## TiNiSi2 in P4/mmm, neutral point defect V_Ni, 32 atoms/cell
PBEsol results
density of states within about 0.4 eV of the Fermi level: 0.474 states/eV per atom

## Al2NP in P3m1, neutral point defect P_Al (3-fold site), 36 atoms/cell
PBEsol results
remark: doubtful
net spin moment of the cell: 0.226 μB
largest spin moment on one atom: 0.106 μB

## Mo4SSe7 in Cm, 2D sheet, number of layers: 1
r²SCAN+D3(BJ) results
mean distance to the nearest neighbour: 2.484 Å
height between the outermost atoms: 3.363 Å
lattice constant a: 6.573 Å

## TaNb2N3 in P-62m, (10-10) face, film thickness 13.4 Å
PET-OMat-S (machine-learned potential) results
surface energy: 2.3 J/m2

## Lu2Co5RuB4 in Cmmm
PBE results
density of states within about 0.4 eV of the Fermi level: 0.585 states/eV per atom

## CaGe2 in P-3m1, point defect Na_Ca, 1/9 substitution
LDA results
calculated gap between filled and empty levels: 0.000 eV

## PdSe in P63/mmc, (11-20) surface, 7.6 Å film
r²SCAN+rVV10 results
remark: doubtful: it includes the strain energy of another functional's geometry
surface energy: 0.8 J/m2

## SnPtSe2S2, 2D sheet
revPBE results
remark: doubtful: it includes the strain energy of another functional's geometry
energy of mixing from SnPtS4 and SnPtSe4 as such sheets: 21.29 meV/atom

## Ti3Sn in Pm-3m, neutral point defect Ti_Sn, 32 atoms/cell
PBEsol results
mean outward shift of the defect site's first shell of neighbours: -0.075 Å
largest shift of a host atom: 0.075 Å

## RuCuAl4 in R-3m, (11-20) surface, 8.2 Å film
PBEsol results
density of states within about 0.2 eV of the Fermi level: 0.484 states/eV per atom

## WMo7N8 in P2/m
PBE results
density of states within about 0.4 eV of the Fermi level: 0.410 states/eV per atom

## VMo3Te8 in Pm
rVV10 results
energy of formation: -0.2 eV/atom

## SnPb3SSe2Te in Pmmm
PBE results
remark: doubtful: the k-points may have missed a band edge, or a crossing of bands
calculated gap between filled and empty levels: 0.155 eV

## WMoO6 in Cmcm
PBE results
calculated widest gap near the Fermi level: 0.306 eV
calculated gap between filled and empty levels: 0.306 eV

## Mo6SbS8 in R-3
GFN1-xTB (tight binding) results
density of states within about 0.4 eV of the Fermi level: 0.612 states/eV per atom

## Zn2SSe in R3m, As substituting for S, 1 in 7
PBEsol results
remark: doubtful: the moment doesn't fit the electron count, so bands are partly filled on this k-mesh
net spin moment of the cell: 0.776 μB
largest spin moment on one atom: 0.141 μB

## BaNCSCl in P21/m, (010) surface, 9.2 Å film
PBE0@PBE results
electron affinity: 0.8 eV

## Ge3Sn2SiN8 in Pm
LDA results
remark: doubtful: it includes the strain energy of another functional's geometry
energy of mixing from Ge3Si3N8 and Ge3Sn3N8 in the Pm structure: 13.88 meV/atom

## TaMo3N4 in P-3m1, (10-10) surface, 12.3 Å film
r2SCAN results
density of states within about 0.2 eV of the Fermi level: 0.426 states/eV per atom

## NaCuAs in P6_3/mmc, point defect Zr_Na, 1/8 substitution
r2SCAN results
remark: doubtful
density of states within about 0.4 eV of the Fermi level: 0.400 states/eV per atom

## rhombohedral GeSe, 2D sheet, 3-layer
PBEsol results
calculated band gap: 0.0 eV
measured: GeSe (Pnma): band gap 1.26 eV (nanostructure, 4 layers, diffuse reflectance)

## sanmartinite (ZnWO4)
SevenNet-l3i5 (machine-learned potential) results
volume: 12 Å³/atom
measured: volume 11.07 Å³/atom (293 K, diffraction)

## NiFe in P-6m2, (11-20) surface, 7.4 Å film
PBE results
remark: doubtful
spin polarisation near the Fermi level: -70.86 %

## ZrNiAl-type YPdAl
PBE results
density of states within about 0.2 eV of the Fermi level: 0.729 states/eV per atom

## SnGeSe2 in Pmc2_1, 2D sheet, 2-layer
rSCAN results
calculated smallest direct gap: 1.140 eV

## Ti, (10-10)-oriented slab, roughly 13 angstroms thick
WC results
calculated band gap: 0.0 eV

## RbAuI2Br in P-1
MS2 results
calculated band gap: 0.3 eV

## TiHfO4 in F-43m, point defect Er_Hf, 1/4 substitution
r²SCAN+D3(BJ)-ATM results
remark: doubtful
substitution energy: 3.0 eV

## rhombohedral B4C
r2SCAN results
lattice constant a: 5.634 Å
lattice constant c: 12.08 Å
measured: a = 5.631, c = 12.144 Å (rhombohedral)

## rutile WO2, (001) face, film thickness 8.0 Å
LDA results
density of states within about 0.2 eV of the Fermi level: 0.472 states/eV per atom

## InGaO3 in R-3
PBE results
remark: doubtful: it includes the strain energy of another functional's geometry
energy of formation: -1.6 eV/atom

## Hf3SSe5 in Cm, neutral point defect V_Se (site 2 of 5), 27 atoms per supercell, pure elements as reference
PBE+D3(BJ) results
defect formation energy: 3.5 eV